Computed values

Compound	Space group	System	measured	Method	Remark	Result
chalcopyrite silver aluminum selenide	I-42d	Co(Al), substituted fraction x = 1/8	undoped AgAlSe2 (chalcopyrite, I-42d): band gap 2.55 eV	HSE06 hybrid DFT	doubtful: the moment doesn't fit the electron count, so bands are partly filled on this k-mesh	theoretical maximum bandgap in the neighbourhood of the Fermi energy 2.200 eV; theoretical highest occupied to lowest unoccupied eigenvalue gap 0.000 eV; net μ_spin per cell 3.767 μ_B; largest local magnetic moment (spin contribution) 2.541 μ_B
GaB4P5	Imm2	Si(B) (site 1 of 2), substituted fraction x = 1/12	-	HSE06 hybrid DFT	doubtful: the cell isn't fully relaxed	theoretical maximum bandgap in the neighbourhood of the Fermi energy 0.668 eV; theoretical highest occupied to lowest unoccupied eigenvalue gap 0.000 eV
Ba2Ta2O7	C2/m	V(O)⁰ (site 1 of 3), periodic cell with 33 atoms	-	DD-RSH-CAM	-	theoretical maximum bandgap in the neighbourhood of the Fermi energy 5.620 eV; theoretical highest occupied to lowest unoccupied eigenvalue gap 5.620 eV
AsOF	Pna21	-	-	GW (G0W0@r²SCAN)	-	theoretical maximum bandgap in the neighbourhood of the Fermi energy 6.627 eV; theoretical highest occupied to lowest unoccupied eigenvalue gap 6.627 eV
Ca3SiO	Pm-3m	Ge(Si), substituted fraction x = 1/7	undoped Ca3SiO (Pnma): band gap 0.87 eV (powder, diffuse reflectance)	HSE06 hybrid DFT	-	theoretical maximum bandgap in the neighbourhood of the Fermi energy 0.469 eV; theoretical highest occupied to lowest unoccupied eigenvalue gap 0.469 eV
Ga4PAs3	P3m1	-	Ga4PAs3 (alloy, F-43m): band gap 1.72 eV (film, photoluminescence)	TPSSh	-	theoretical maximum bandgap in the neighbourhood of the Fermi energy 1.306 eV; theoretical highest occupied to lowest unoccupied eigenvalue gap 1.306 eV
SnSb2Te4	R-3m	P substituting for Sn, 1 in 4	-	HSE06 hybrid DFT	-	theoretical maximum bandgap in the neighbourhood of the Fermi energy 0.319 eV; theoretical highest occupied to lowest unoccupied eigenvalue gap 0.000 eV
Mg2InAl3O8	C2/m	V(Mg)⁰, periodic cell with 28 atoms	-	AM05	-	theoretical maximum bandgap in the neighbourhood of the Fermi energy 2.850 eV; theoretical highest occupied to lowest unoccupied eigenvalue gap 0.046 eV